{"compound": "trigonal Ge2SbGaTe5", "space_group": "P3m1", "system": "-0.8% biaxial strain in the (0001) plane", "method": "DFT-PBEsol", "N(E) within ~0.2 eV of EF [states/eV per atom]": 0.318}
{"compound": "HoV6Pb4Si2", "space_group": "P6/mmm", "method": "DFT-PBE", "lattice constant a [Å]": 5.456, "cell parameter along the c axis [Å]": 9.099}
{"compound": "CsBaSb4", "space_group": "Pm", "system": "+1% biaxial strain in the (100) plane, other dimensions held", "method": "DFT-PBE", "mean nearest-neighbour distance [Å]": 3.190, "shortest Ba–X distance (X in the first shell) [Å]": 3.522, "longest Ba bond length in the first coordination shell [Å]": 4.359}
{"compound": "orthorhombic trinickel boride", "space_group": "Pnma", "system": "+1.2% uniaxial strain along [010]", "method": "DFT (LDA)", "N(E) within ~0.4 eV of EF [states/eV per atom]": 0.882}
{"compound": "Ti2Si4C5", "space_group": "R-3m", "system": "on the lattice of Zr2Si4C5", "method": "rVV10", "mean nearest-neighbour distance [Å]": 2.004, "average distance from the Ti site to its 6 nearest neighbors [Å]": 2.331}
{"compound": "tin diselenide", "system": "ultrathin sheet, on the lattice of WSe2", "method": "DFT (LDA)", "vacuum work function [eV]": 4.50}
{"compound": "Hf3ZrO8", "space_group": "Amm2", "system": "+0.8% biaxial strain in the (001) plane", "method": "MACE-MPA-0+D3(BJ) (machine-learned potential)", "mean atomic volume [A^3/atom]": 11.3}
{"compound": "orthorhombic barium titanate", "expt.": "a = 3.99, b = 5.669, c = 5.682 Å (diffraction, on the paper's own axes); BaTiO3 (P4mm): density 6.08 g/cm³", "method": "DFT-PBEsol", "lattice constant a [Å]": 3.961, "unit cell dimension b [Å]": 5.684, "cell parameter along the c axis [Å]": 5.707, "ρ_calc [g/cm^3]": 6.028, "mean nearest-neighbour distance [Å]": 2.071, "shortest O–X distance (X in the first shell) [Å]": 1.866}
{"compound": "monoclinic SiGe2N4", "space_group": "P21/m", "system": "+4.5% shear strain between [001] and [010]", "method": "DFT-PBE", "mean nearest-neighbour distance [Å]": 1.787, "shortest N–X distance (X in the first shell) [Å]": 1.740, "longest N bond length in the first coordination shell [Å]": 1.872}
{"compound": "monoclinic Y2HfTiO7", "space_group": "Cm", "method": "AM05", "remark": "doubtful: it includes the strain energy of another functional's geometry", "formation enthalpy [eV per atom]": -3.52}
{"compound": "tetragonal ordered CdSe0.5Te0.5", "space_group": "P-4m2", "system": "+3% biaxial strain in the (001) plane", "method": "DFT-PBEsol", "remark": "without LO-TO splitting", "highest Γ-point phonon frequency [cm-1]": 166}
{"compound": "orthorhombic HfGeTi2O8", "space_group": "Pmm2", "system": "-3% biaxial strain in the (001) plane, other dimensions held", "method": "rev-vdW-DF2", "remark": "doubtful", "effective mass of electrons [m_0]": 3.28}
{"compound": "hexagonal diamond (carbon)", "system": "+2% biaxial strain in the (0001) plane", "expt.": "unstrained C (diamond): band gap 5.5 eV (indirect, CVD diamond, EELS)", "method": "SCC-DFTB (tight binding)", "calculated VBM–CBM gap [eV]": 6.18}
{"compound": "orthorhombic TiFeCoNi", "space_group": "Pmm2", "system": "on the lattice of MnFeCoNi", "method": "vdW-DF-cx", "net spin moment [μ_B/atom]": 0.29}
{"compound": "B2 RuAl", "space_group": "Pm-3m", "system": "on the lattice of RuGa", "method": "revPBE", "N(E) within ~0.2 eV of EF [states/eV per atom]": 0.868, "mean magnitude of the group velocity on the Fermi surface [10⁵ m/s]": 5.143}
{"compound": "Sc2InN3", "space_group": "C2/m", "method": "DFT-PBE", "formation enthalpy [eV per atom]": -1.14}
{"compound": "monoclinic ordered Zr0.25Ti0.75Si", "space_group": "Pm", "method": "DFT-PBE", "N(E) within ~0.2 eV of EF [states/eV per atom]": 0.315}
{"compound": "RbSrBr2I", "space_group": "P4/mmm", "method": "PBE+SOC", "frequency of the lowest Γ-point optical mode (negative values denote imaginary frequencies) [cm-1]": -37.20}
{"compound": "hexagonal ScHfN2F", "space_group": "P-6m2", "method": "PET-MAD-S 1.6 (machine-learned potential)", "frequency of the lowest Γ-point optical mode (negative values denote imaginary frequencies) [cm-1]": -122.7}
{"compound": "trigonal Be2Cd4Se3Te3", "space_group": "P3m1", "method": "DFT-PBEsol", "effective mass of electrons [m_0]": 0.08}
{"compound": "hexagonal AgAuY2O4", "space_group": "P-6m2", "method": "DFT-PBEsol", "effective mass of electrons [m_0]": 0.76}
{"compound": "C40 niobium disilicide", "system": "-1.2% biaxial strain in the (0001) plane", "method": "DFT-PBEsol", "N(E) within ~0.2 eV of EF [states/eV per atom]": 0.408, "strain energy per atom [meV atom⁻¹]": 6.134, "mean in-plane stress σ∥ (positive = tensile) [GPa]": -5.466}
{"compound": "trigonal InVC2", "space_group": "P3m1", "system": "P3m1 order with 40% unlike pairs", "method": "DFT-PBE", "remark": "doubtful: a label or description may not fit the structure that was computed", "N(E) within ~0.4 eV of EF [states/eV per atom]": 0.347, "total energy minus that of the P3m1 configuration in which 20% of pairs are unlike [meV atom⁻¹]": 5.697}
{"compound": "orthorhombic Na3SbAs2Cl2", "space_group": "Fmm2", "system": "at 1.5 GPa", "method": "DFT-PBEsol", "lattice constant a [Å]": 9.057, "unit cell dimension b [Å]": 11.71, "cell parameter along the c axis [Å]": 6.752, "ρ_calc [g/cm^3]": 3.817, "mean nearest-neighbour distance [Å]": 2.750, "shortest Na–X distance (X in the first shell) [Å]": 2.787}